## Zn2STe (space group P3m1), +2% uniaxial strain along [11-20]
MACE-MPA-0 (machine-learned potential) results
volume: 25.2 Å³ per atom

## Au3Li (space group Pm-3m)
r²SCAN results
volume: 16.3 Å³ per atom
observed: volume = 15.68 Å³/atom (diffraction)

## Ti2TaSn (space group Fm-3m)
rVV10 results
volume: 18.0 Å³ per atom

## SrSnSO6 (space group P312)
PBE0-1/3 results
volume: 12.6 Å³ per atom

## NbNi2 (space group Cmcm), (001) plane strained biaxially by -0.8%
HSE results
remark: doubtful
volume: 12.7 Å³ per atom

## InGaSSe2 (space group Cc)
GGA-PBEsol results
volume: 25.5 Å³ per atom

## Y2CuZnAs2O2 (space group P-4m2)
MACE-MPA-0 (machine-learned potential) results
volume: 16.7 Å³ per atom

## CaZn3Au4 (space group P4/mmm)
HISS+SOC results
volume: 17.6 Å³ per atom

## V5Si (space group Cmmm)
HSE results
volume: 12.8 Å³ per atom

## PbCd3S4 (space group Cm)
r²SCANh results
volume: 26.0 Å³ per atom

## Li2MgZnN2 (space group R3m)
PET-OMat-S (machine-learned potential) results
volume: 10.2 Å³ per atom

## Fe2InPb (space group Imm2)
HSE results
volume: 20.2 Å³ per atom